[DFT-PBEsol] Ru2Ni [Pnma]: cell volume per atom = 12 Å3/atom
[PET-OMat-S (machine-learned potential)] CsRb2TcO4 [I-4, tetragonal] (remark: without LO-TO splitting): highest Γ-point phonon frequency = 777 cm-1
[DFT-HSE06] Sc2Pt9Ga [P4/mmm, tetragonal]: theoretical electronic band gap = 0.0 eV
[DFT-HSE06] Hf2Co4MgZn [Amm2, orthorhombic]: theoretical electronic band gap = 0.0 eV
[DFT-PBEsol] CsNpCuS3 [Cmcm, orthorhombic], uniaxial strain ∥ [010]: +2%: density of electronic states g(E) within roughly 0.4 eV on either side of the Fermi level = 0.996 states/eV per atom, spin polarization near E_F = 99.99 %, highest spin magnetic moment among all atomic sites = 2.921 Bohr magnetons, strain-induced change in total energy = 1.214 meV atom⁻¹, uniaxial normal stress (compression negative) = 0.810 GPa
[DFT-PBEsol] Ba2FeF6 [I4/mmm], no spin: density of electronic states g(E) within roughly 0.4 eV on either side of the Fermi level = 0.725 states/eV per atom, relative energy vs. the run started from ferromagnetic order = 1261 meV per Fe atom
[DFT-PBEsol] alpha-PbO2-type MgH2: K_0 = 49 GPa [observed: bulk modulus = 44 GPa (295 K)]
[rMS-RPBEl] Ti2Cu2WRu3 [P4mm], on the lattice of Ta2Ti2WRu3: density of electronic states g(E) within roughly 0.2 eV on either side of the Fermi level = 0.669 states/eV per atom
[PET-OMat-S (machine-learned potential)] WMo6 [C2/m, monoclinic], (001) plane strained biaxially by +1.6%: strain-induced change in total energy = 9.891 meV atom⁻¹, ⟨σ_∥⟩ (tension positive) = 6.193 GPa
[DFT-PBEsol] Fe4Ir8In3Ga [Pm-3m]: ΔE_f = 0.0 eV/atom
[DFT-PBEsol] ordered ZnS0.75Te0.25 [R3m, rhombohedral]: theoretical electronic band gap = 0.2 eV
[DFT-r2SCAN] Ba4PtSI2 [P2/m, monoclinic]: density of electronic states g(E) within roughly 0.2 eV on either side of the Fermi level = 0.655 states/eV per atom